First-principles data

With HSE06, we obtain for MgGa2N2 in R-3m a theoretical least direct gap of 2.75 eV, a density of 5.48 g/cm³ and an energy above competing phases of 7 meV/atom. Calculations on ZnGe2Se3 in R3m with HSE06 yield a theoretical least direct gap of 1.62 eV. With r²SCAN, we obtain for Lu5(BO3)3(CO3)3 in P3 a theoretical least direct gap of 5.01 eV. With HSE06, we obtain for CdPO3 in P-31m a theoretical least direct gap of 3.25 eV. With HSE06, we obtain for PbZn2PI3 in Amm2 a theoretical least direct gap of 2.15 eV. With HSE06, we obtain for Na2LiGaF6 in R3 a theoretical least direct gap of 8.81 eV. Calculations on Hg3Ta2O2F8 in P21/c with HSE06 yield a theoretical least direct gap of 2.84 eV. With r²SCAN+rVV10, we obtain for NaLiMg2As2 in P4/nmm a theoretical least direct gap of 1.95 eV. Calculations on Li2(N3)Cl in C2/m with r²SCAN yield a theoretical least direct gap of 4.81 eV. With HSE06, we obtain for Ba2TeO5 in C2/c a theoretical least direct gap of 4.34 eV. Calculations on barium cyanamide in R-3m with HSE06 yield a theoretical least direct gap of 5.06 eV, a density of 3.60 g/cm³ and an energy above competing phases of -476 meV/atom. As measured, BaCN2 (orthorhombic, Pn21a or Pnma) has a density of 3.11 g/cm³ (single crystal, X-ray density, X-ray diffraction). With HSE06, we obtain for ScGeAsS2 in Pmn21 a theoretical least direct gap of 1.99 eV. Calculations on Ba6Sb3Te2F11 in P3m1 with HSE06+D3 yield a theoretical least direct gap of 0.55 eV and a density of 5.53 g/cm³. With HSE06, we obtain for potassium trifluoroberyllate in Pnma a theoretical least direct gap of 9.33 eV. With r²SCAN, we obtain for CsScTe3 in P21/c (no spin) a theoretical least direct gap of 1.23 eV. With HSE06, we obtain for HBTeO4 in P1 a theoretical least direct gap of 5.32 eV. Calculations on KI3Cl2 in P21/m with HSE06 yield a theoretical least direct gap of 2.83 eV. Calculations on Cs3K2ThP3 in C2/m with HSE06 yield a theoretical least direct gap of 1.60 eV. With HSE06, we obtain for calcium thiocyanate in P21/c a theoretical least direct gap of 4.75 eV. With HSE06, we obtain for KOH in P21/c a theoretical least direct gap of 5.48 eV, a density of 2.19 g/cm³ and an energy above competing phases of -183 meV/atom. Experiment gives KOH (P21/m) a density of 2.1 g/cm³ (specific gravity). Calculations on ammoniated mercury in Pmma with HSE06 yield a theoretical least direct gap of 3.98 eV. With r²SCAN, we obtain for RbSrBiO3 in P63 a theoretical least direct gap of 4.13 eV. Calculations on δ-gallium oxide with r²SCAN yield a theoretical least direct gap of 3.37 eV. As measured, Ga2O3 (β, C2/m) has a smallest direct gap of 4.9 eV (ARPES). Calculations on LiGaSiTe4 in I-4 with HSE06 yield a theoretical least direct gap of 2.74 eV and a density of 4.56 g/cm³. Calculations on BaCdOS in Pnma with r²SCAN yield a theoretical least direct gap of 2.40 eV. With HSE06, we obtain for Mg2Al2Se5 in P-3m1 a theoretical least direct gap of 2.06 eV. With HSE06, we obtain for Nd2UO6 in P-3m1 (remark: 4f levels left out) a theoretical least direct gap of 3.48 eV. Calculations on zinc blende copper(I) chloride with HSE06 yield a theoretical least direct gap of 2.41 eV. Measurements on it find a band gap of 3.4 eV (0 K). With HSE06, we obtain for PbLaOF3 in R3m a theoretical least direct gap of 5.26 eV. With HSE06, we obtain for h-magnesium oxide in P63/mmc a theoretical least direct gap of 5.05 eV, a density of 3.04 g/cm³ and an energy above competing phases of 50 meV/atom. As measured, MgO (periclase, cubic, Fm-3m) has a density of 3.6 g/cm³. As measured, MgO (rock salt, Fm-3m) has a band gap of 7.83 eV. With HSE06, we obtain for tin tungstate in P21/c a theoretical least direct gap of 3.16 eV. Experimentally, SnWO4 (β, cubic, P213) has a band gap of 2.6 eV. Calculations on RaCaPb2F8 in I-4m2 with HSE06 yield a theoretical least direct gap of 6.08 eV.